RbLiS (P4/nmm): calculated and measured properties

Lattice constant a
- calculated, HSE06: 4.409 Å
- calculated, r2SCAN: 4.409 Å
- calculated, PBEsol: 4.366 Å
- experiment: 4.429 Å (anti-PbFCl)
- experiment: 4.424 Å (X-ray diffraction)

Volume
- calculated, r2SCAN: 23.55 Å³/atom
- calculated, PBEsol: 22.86 Å³/atom
- calculated, r2SCAN+rVV10: 23.05 Å³/atom
- calculated, LDA: 21.58 Å³/atom
- calculated, SevenNet-0+D3(BJ) (machine-learned potential): 22.73 Å³/atom
- calculated, PET-OMAD-S (machine-learned potential): 22.85 Å³/atom
- calculated, RPBE: 25.84 Å³/atom
- calculated, HSE06: 23.58 Å³/atom
- calculated, PBEsol+D3(BJ): 21.43 Å³/atom
- calculated, PET-OMat-S (machine-learned potential): 24.13 Å³/atom
- calculated, PET-MAD-S 1.6 (machine-learned potential): 23.54 Å³/atom
- calculated, PBE: 24.07 Å³/atom
- experiment: 23.67 Å³/atom (diffraction)

Lattice constant c
- calculated, PBEsol: 7.194 Å
- calculated, r2SCAN: 7.247 Å
- calculated, HSE06: 7.287 Å
- experiment: 7.236 Å (anti-PbFCl)